According to PET-OMat-S (machine-learned potential), PtFeSi2 (P2_1) has an E_form of -0.4 eV atom⁻¹.

At the revPBE level, α-Sr2VO4 (I4/mmm) shows an E_form of -2.8 eV atom⁻¹.

At the GGA-PBE level, Ti2WNbO8 (Pm) shows an E_form of -2.6 eV atom⁻¹.

At the rev-vdW-DF2 level, SnBiSbTe4 (P21/m) shows an E_form of -0.2 eV atom⁻¹.

At the DFT-LDA level, Pb2Ba3Ge7 (C2/m) (remark: doubtful: it includes the strain energy of another functional's geometry) shows an E_form of -0.3 eV atom⁻¹.

According to SevenNet-l3i5 (machine-learned potential), Ga4GeS8 (C2/m) has an E_form of -0.5 eV atom⁻¹.

According to SevenNet-0+D3(BJ) (machine-learned potential), SbSeI (Pnma) has an E_form of -0.5 eV atom⁻¹. As measured, it has a formation enthalpy of -77.31 kJ/mol (powder, 298 K, electromotive force).

At the PET-MAD-S 1.6 (machine-learned potential) level, K2S3 (Cmc21) shows an E_form of -1.0 eV atom⁻¹. As measured, it has a formation enthalpy of -474 kJ/mol (orthorhombic).

According to GGA-PBE, NiCuS2 (P3m1) (remark: doubtful: it includes the strain energy of another functional's geometry) has an E_form of -0.2 eV atom⁻¹.

At the PET-MAD-S 1.6 (machine-learned potential) level, BaSe2 (C2/c) shows an E_form of -1.6 eV atom⁻¹.

At the GGA-PBE level, In2GaAsSb2 (Imm2) shows an E_form of -0.2 eV atom⁻¹.

According to GGA-PBE, CdIn4As4S (R3m) has an E_form of -0.3 eV atom⁻¹.